{"compound": "Nb4VCrC2N4", "space_group": "Cm", "system": "-3% biaxial strain in the (100) plane", "method": "r2SCAN+SOC", "near-Fermi-level density of states (DOS, window half-width ≈ 0.4 eV) [states/eV per atom]": 0.340, "E_strained − E_unstrained [meV/atom]": 43.28, "mean in-plane stress (negative in compression) [GPa]": -23.58}
{"compound": "LuBa2AsO6", "space_group": "Fm-3m, #225", "method": "DFT (PBEsol)", "polycrystalline shear modulus in the Voigt-Reuss-Hill approximation [GPa]": 95.90, "polycrystalline Young's modulus (Hill) [GPa]": 238.6, "c11 [GPa]": 286.8, "c12 [GPa]": 89.54, "c44 [GPa]": 94.14}
{"compound": "Mg2CdZnSe2S2", "space_group": "C2", "method": "DFT (PBEsol)", "polycrystalline shear modulus in the Voigt-Reuss-Hill approximation [GPa]": 19.11, "polycrystalline Young's modulus (Hill) [GPa]": 51.62, "highest Γ-point phonon frequency of the simulation cell [cm-1]": 341.1, "E_mix (ref. Mg2CdZnSe4 and Mg2CdZnS4, both I-42m) [meV/atom]": 3.449, "Poisson's ratio from the Hill-averaged bulk and shear moduli": 0.350, "polycrystalline P-wave velocity [km s⁻¹]": 4.606}
{"compound": "Sn3Ag6Au2Cu", "space_group": "C2/m, #12", "method": "HSE06 hybrid DFT", "calculated Eg [eV]": 0.00}
{"compound": "SrSiF6 (strontium hexafluorosilicate)", "space_group": "Fm-3m, #225", "method": "DFT (PBEsol)", "average volume per atom [Å3/atom]": 17.2}
{"compound": "GaInPSb", "space_group": "R3m, #160", "system": "on the lattice of InAlPSb", "method": "r2SCAN meta-GGA", "lowest optical phonon frequency at Γ (imaginary shown as negative) [cm-1]": 34.85}
{"compound": "BaSi4O9", "space_group": "C2, #5", "method": "G0W0+BSE", "refractive index at 589 nm including excitonic effects": 1.761}
{"compound": "SnMgBr6", "space_group": "R-3, #148", "system": "-3% biaxial strain in the (0001) plane", "method": "DFT (PBEsol)", "E_strained − E_unstrained [meV/atom]": 6.825, "mean in-plane stress (negative in compression) [GPa]": -1.442}
{"compound": "Sr2BaO3", "space_group": "Immm, #71", "method": "HSE06 hybrid DFT", "average volume per atom [Å3/atom]": 19.4}
{"compound": "CaCo2Si2N", "space_group": "I4/mmm", "method": "HSE06 hybrid DFT", "calculated Eg [eV]": 0.00}
{"compound": "Ba2BeN2", "space_group": "I4/mmm", "system": "+0.75% uniaxial strain along [100]", "method": "MACE-MPA-0 (machine-learned potential)", "average volume per atom [Å3/atom]": 20.6}
{"compound": "BiFeLa3", "space_group": "R3m, #160", "system": "+2% biaxial strain in the (0001) plane, other dimensions held", "method": "DFT (PBEsol)", "near-Fermi-level density of states (DOS, window half-width ≈ 0.2 eV) [states/eV per atom]": 0.885, "E_strained − E_unstrained [meV/atom]": 9.135, "mean in-plane stress (negative in compression) [GPa]": 2.457}
{"compound": "Al6P2AsSb3", "space_group": "P3m1, #156", "method": "DFT (PBEsol)", "lowest optical phonon frequency at Γ (imaginary shown as negative) [cm-1]": 34.29}
{"compound": "ZnSiPBi", "space_group": "I212121, #24", "method": "r2SCAN meta-GGA", "remark": "doubtful: the gap is so narrow that the bands may be inverted", "directionally averaged hole effective mass (harmonic mean) [m_e]": 0.082}
{"compound": "GeSe (germanium selenide)", "space_group": "I4/mmm, #139", "system": "at 2 GPa", "method": "rVV10", "calculated Eg [eV]": 0.00, "experiment": "GeSe (orthorhombic) at ambient pressure: band gap 1.2 eV (approximate value)"}
{"compound": "Ga5As4Bi", "space_group": "Imm2", "method": "PET-OMat-S (machine-learned potential)", "bulk modulus [GPa]": 52}
{"compound": "Sn3Ga3Au2CuZr3", "space_group": "P-1, #2", "method": "HISS", "average volume per atom [Å3/atom]": 18.7}
{"compound": "TiZnIr2", "space_group": "P4/mmm", "method": "DFT (PBEsol)", "polycrystalline transverse sound velocity [km s⁻¹]": 2.481, "Debye temperature derived from elastic moduli [K]": 344.9}
{"compound": "LaAsO4 (lanthanum arsenate)", "space_group": "I41/amd, #141", "method": "rMGGAC", "calculated Eg [eV]": 5.26}
{"compound": "BeMn3Ta2", "space_group": "R-3m, #166", "method": "HSE06 hybrid DFT", "near-Fermi-level density of states (DOS, window half-width ≈ 0.2 eV) [states/eV per atom]": 0.602, "polycrystalline shear modulus in the Voigt-Reuss-Hill approximation [GPa]": 82.45, "polycrystalline Young's modulus (Hill) [GPa]": 223.7, "c11 [GPa]": 398.1, "c12 [GPa]": 246.8, "c13 [GPa]": 166.4}
{"compound": "Ba2V2Se2OF2", "space_group": "I4/mmm", "system": "+1.5% uniaxial strain along [100]", "method": "r2SCAN meta-GGA", "remark": "not the ground state; doubtful: two programs disagree under PBEsol", "net spin moment [μ_B/atom]": 0.67}
{"compound": "AuLi3", "space_group": "Fm-3m, #225", "method": "rMS-RPBEl", "average volume per atom [Å3/atom]": 15.8, "experiment": "volume 15.64 Å³/atom (diffraction)"}
{"compound": "La2GaCoO6", "space_group": "R-3", "method": "HSE06 hybrid DFT", "calculated minimum direct band gap [eV]": 3.722}
{"compound": "AlGa3P2Sb2", "space_group": "R3m, #160", "system": "+2.4% uniaxial strain along [11-20]", "method": "vdW-DF2", "remark": "without LO-TO splitting", "top zone-centre optical mode [cm-1]": 389}
{"compound": "paramontroseite VO2", "space_group": "Pnma", "system": "+5.4% shear strain between [001] and [100]", "method": "HISS", "largest on-site spin moment [μB]": 0.874, "E_strained − E_unstrained [meV/atom]": 4.917, "σ_shear [GPa]": 2.755}
{"compound": "Pd4SiGe", "space_group": "Imma, #74", "method": "DFT (PBEsol)", "average volume per atom [Å3/atom]": 14.7}
{"compound": "SnMgCs2Te4", "space_group": "I-42m, #121", "method": "TPSS", "formation enthalpy [eV per atom]": -0.83}
{"compound": "GaBiS3", "space_group": "P21/m, #11", "method": "DFT (PBEsol)", "directionally averaged hole effective mass (harmonic mean) [m_e]": 1.399, "polycrystalline shear modulus in the Voigt-Reuss-Hill approximation [GPa]": 8.83, "polycrystalline Young's modulus (Hill) [GPa]": 23.45, "Poisson's ratio from the Hill-averaged bulk and shear moduli": 0.328, "polycrystalline P-wave velocity [km s⁻¹]": 2.662}
{"compound": "ZnAgIn2Ba", "space_group": "I4mm, #107", "method": "r2SCAN meta-GGA", "average volume per atom [Å3/atom]": 26.0}
{"compound": "AgBiOTe", "space_group": "Cmme", "system": "at 1.5 GPa", "method": "r2SCAN meta-GGA", "remark": "without LO-TO splitting", "top zone-centre optical mode [cm-1]": 390}
{"compound": "WAs2 (tungsten diarsenide)", "space_group": "C2/m, #12", "method": "PET-OMat-S (machine-learned potential)", "remark": "without LO-TO splitting", "top zone-centre optical mode [cm-1]": 296}
{"compound": "GaNb", "space_group": "Cmcm, #63", "system": "-1.5% biaxial strain in the (010) plane, other dimensions held", "method": "rSCAN", "remark": "doubtful: the average over energy may be far from the value at the Fermi level itself, and can even change the other way", "near-Fermi-level density of states (DOS, window half-width ≈ 0.2 eV) [states/eV per atom]": 0.238}